DFT results

[r²SCAN+rVV10] Cd2TeSe (space group P-4m2): bulk elastic modulus = 48 GPa
[r²SCAN+rVV10] (NH4)4(CO3)(HCO3)2·H2O (space group Fmm2): bulk elastic modulus = 34 GPa
[r2SCAN] LaKTe2 (space group R-3m): bulk elastic modulus = 27 GPa
[r2SCAN] ZnMgLi2N2 (space group I-42d): bulk elastic modulus = 117 GPa
[PBEsol] wurtzite HgSe: bulk elastic modulus = 51 GPa; vs observed: HgSe (zinc blende, F-43m): bulk modulus = 51.6 GPa (high-pressure elastic constant measurement)
[r2SCAN] Mo3W (space group Fm-3m): bulk elastic modulus = 285 GPa
[PBEsol] Ti2ZrH4 (space group Fd-3m): bulk elastic modulus = 141 GPa
[r2SCAN] Ca5P8 (space group C2/m): bulk elastic modulus = 56 GPa
[r²SCAN+rVV10] SnSCNF (space group Pnma): bulk elastic modulus = 18 GPa
[r2SCAN] anti-Ruddlesden–Popper Ba4As2O (space group I4/mmm): bulk elastic modulus = 42 GPa
[r2SCAN] Hf2TiC2 (space group C2/m): bulk elastic modulus = 187 GPa
[r2SCAN] Fe4MgCa (space group F-43m): bulk elastic modulus = 84 GPa